Si9O17Te (P21) by HSE06 hybrid DFT → calculated energy gap 4.22 eV
La3IrO6 (R-3) by DD-r²SCANH with spin-orbit coupling → calculated energy gap 3.71 eV
HgLi$_2$SiO$_4$ (Pc) by DD-RSH-CAM with spin-orbit coupling → calculated energy gap 4.79 eV
Te$_2$SO$_7$ (Pmn2$_1$) by r²SCAN+D4 → calculated energy gap 4.08 eV
ZnThAsN (R$\bar{3}$m) by HSE06 hybrid DFT → calculated energy gap 1.39 eV
Cu2ScInO4 (P2/m) by HSE06 hybrid DFT → calculated energy gap 2.73 eV
YIn$_5$B$_6$O$_{18}$ (P$\bar{3}$) by HSE06 hybrid DFT → calculated energy gap 4.84 eV
NbZrBa$_2$O$_6$ (P$\bar{6}$m2), start: r²SCAN by GW (G0W0 from r²SCAN) → calculated energy gap 1.96 eV
Al$_6$Sr$_4$O$_{13}$ (I$\bar{4}$3m) by HSE06 hybrid DFT → calculated energy gap 4.88 eV
kagome-staircase nickel orthovanadate by HSE06 hybrid DFT → calculated energy gap 4.04 eV; vs measured: band gap 2.35 eV (Kagome staircase, commensurate antiferromagnetic state, single crystal, 1.6 K, optical absorption)
Ni7Ga16CrS32 (C2/m) by HSE06 hybrid DFT → calculated energy gap 0.77 eV
Mo2O3(AsO4)2 (P4/n) by HSE06 hybrid DFT → calculated energy gap 3.45 eV
LiMg$_5$Nb$_5$O$_{21}$S (P1), non-spin-polarized by r²SCANh → calculated energy gap 5.34 eV
V$_2$SnBr$_6$ (C2/m) by HSE06 hybrid DFT → calculated energy gap 2.28 eV
Gd$_3$Si$_2$O$_6$Cl$_5$ (C2/m) by HSE06 hybrid DFT → calculated energy gap 6.19 eV
Cs$_2$N$_3$I (I4/mmm) by HSE06 hybrid DFT → calculated energy gap 5.35 eV
Nd2O3 (R-3) by HSE06 hybrid DFT (remark: 4f levels left out) → calculated energy gap 5.12 eV; vs measured: Nd2O3 (P-3m1): band gap 4.4 eV
BaCH$_4$ (Pnma) by G0W0 with spin-orbit coupling → calculated energy gap 4.70 eV
GaBeRu$_3$Si (P3m1) by r2SCAN meta-GGA → calculated energy gap 0.00 eV
PdO2 (C2/m) by HSE06 hybrid DFT → calculated energy gap 2.26 eV
Cs2(SH)(SeH) (Pm) by HSE06 hybrid DFT → calculated energy gap 3.97 eV
Ca9As2Se6 (Cmcm) by r2SCAN meta-GGA → calculated energy gap 1.61 eV
Sn$_4$CdTe (P$\bar{3}$m1) by DFT (PBEsol) → calculated energy gap 0.00 eV
lithium zirconium oxide (Cmcm) by r2SCAN meta-GGA → calculated energy gap 3.59 eV; vs measured: Li2ZrO3 (C2/c): smallest direct gap 5.5 eV (powder, UV-vis diffuse reflectance)
PuY$_7$B$_{16}$ (P6/mmm) by r2SCAN meta-GGA → calculated energy gap 0.00 eV
ZnCu$_3$LiSi$_2$S$_7$ (Cc) by r2SCAN meta-GGA → calculated energy gap 0.97 eV
TaIBr$_3$ (C2/m) by HSE06+D3 → calculated energy gap 1.80 eV
Cs$_3$CO$_3$Cl (R$\bar{3}$c) by HSE06 hybrid DFT → calculated energy gap 5.11 eV
CrIn$_2$FeO$_6$ (Ibca) by HSE06 hybrid DFT → calculated energy gap 3.18 eV
CuAlI4 (P-43n) by HSE06 hybrid DFT → calculated energy gap 4.09 eV
Zn$_4$GeTe$_5$ (Imm2) by DD-RSH-CAM with spin-orbit coupling → calculated energy gap 1.68 eV
Th$_2$PtN$_2$ (P$\bar{3}$m1) by HSE06 hybrid DFT → calculated energy gap 0.92 eV